monoclinic ordered Mg₀.₅Zn₀.₅O (space group C2/m) by DFT-r2SCAN => minimum optical phonon frequency ω_min at the Γ point (imaginary modes negative) 129.6 1/cm, average high-frequency dielectric constant 3.824, n_avg (long-wavelength limit, mean over directions) 1.956
WMo (space group Cmmm), -2% biaxial strain in the (001) plane by DFT-PBEsol => total energy per atom referenced to zero strain 19.53 meV atom⁻¹, half-trace of the in-plane stress tensor (compression negative) -10.79 GPa
monoclinic H₂CoO₂ (space group C2/m) by rVV10 => net spin moment 0.0 μ_B/atom
tetragonal Ba₂SnPbO₆ (space group P4/mmm) by DFT-PBE => density 7.400 g/cc, average nearest-neighbor distance ⟨d_NN⟩ 2.284 Å, a 4.273 Å, cell parameter along the c axis 8.560 Å, average distance from the Sn site to its 6 nearest neighbors 2.111 Å
trigonal TaWS₂Se₂ (space group P3m1) by PBE+D3(BJ) => formation enthalpy -0.8 eV atom⁻¹
rhombohedral Dy₂Fe₁₁Co₆B₃ (space group R3̄m) by DFT-PBE => volume 12 Å3/atom
monoclinic SbTaCl₈ (space group P2) by PBE+D3(BJ) (remark: doubtful) => CBM effective mass 2.28 m0
tetragonal Ag₄CuNiSn₂ (space group P4̄m2) by DFT-PBEsol => volume 16 Å3/atom
orthorhombic ThAl (space group Cmcm), +3.6% [100] uniaxial strain by DFT-r2SCAN => minimum optical phonon frequency ω_min at the Γ point (imaginary modes negative) 79.70 1/cm
monoclinic ordered In₀.₆Al₀.₂Ga₀.₂As (space group Cm), -1% [010] uniaxial strain by HSE06@PBE => computed direct band gap 0.823 eV
PtSiCSn (space group P3m1) by rev-vdW-DF2 => density 9.035 g/cc, average nearest-neighbor distance ⟨d_NN⟩ 2.139 Å, a 3.267 Å, cell parameter along the c axis 14.08 Å, avg. 1NN shell distance (Pt site) 2.430 Å
orthorhombic Ga₅AlAs₆ (space group C222), (001) plane strained biaxially by -1% by MACE-MPA-0 (machine-learned potential) => total energy per atom referenced to zero strain 1.325 meV atom⁻¹, half-trace of the in-plane stress tensor (compression negative) -0.906 GPa
trigonal ordered Mo₀.₇₅W₀.₂₅S₁.₅Se₀.₅ (space group P3m1) by PBE+D3(BJ) => formation enthalpy -0.9 eV atom⁻¹
monoclinic MnCuB₈ (space group C2/m) by DFT-PBE => net spin moment 0.0 μ_B/atom
orthorhombic CoCuGe₂ (space group Pmn2₁), (100) plane strained biaxially by -0.5% by DFT-PBEsol => electronic density of states near the Fermi level (within about 0.2 eV) 0.393 states/eV per atom, total energy per atom referenced to zero strain 0.330 meV atom⁻¹, half-trace of the in-plane stress tensor (compression negative) -0.677 GPa
trigonal Mg₃Zn₂CdSe₆ (space group P31m) by PBEsol+U => volume 25 Å3/atom
BiScSeTe₂, freestanding sheet, uniaxial strain ε_xx = +2.4%, x ∥ shortest lattice vector by HSEsol => computed direct band gap 1.449 eV
rhombohedral ordered SnSi₁.₅Ge₁.₅C (space group R3m) by DFT-r2SCAN (remark: doubtful: it includes the strain energy of another functional's geometry) => formation enthalpy 0.5 eV atom⁻¹
cubic ordered BaZr₀.₅Ti₀.₅O₃ (space group Fm3̄m), +0.5% [110] uniaxial strain by DFT-r2SCAN => CBM effective mass 0.67 m0
hexagonal Ta₂NbC₃ (space group P6̄2m), at a pressure of 4 GPa by DFT-PBEsol => a 5.220 Å, cell parameter along the c axis 2.987 Å, density 11.56 g/cc, average nearest-neighbor distance ⟨d_NN⟩ 2.149 Å, average distance from the C site to its 5 nearest neighbors 2.166 Å
tetragonal ordered Ta₀.₅Nb₀.₅Ru (space group I4/mmm) by DFT (LDA) => electronic density of states near the Fermi level (within about 0.2 eV) 1.099 states/eV per atom, mean Fermi speed 4.084 10⁵ m/s
rhombohedral LaFeO₃ (space group R3̄c), FM by MS2 => electronic density of states near the Fermi level (within about 0.2 eV) 0.702 states/eV per atom, spin polarization near the Fermi level -100 %, max. atomic spin moment m_s 0.871 μB [experiment: LaFeO3 (orthorhombic perovskite, Pnma): ordered moment 3.9 μB (for Fe)]
rhombohedral CdB₂HfO₆ (space group R3̄) by DFT-PBE => directional harmonic mean hole mass ⟨1/m_h*⟩⁻¹ 1.181 m0
ordered GeS₀.₅Se₀.₅, freestanding sheet by HSEsol => IP 4.6 eV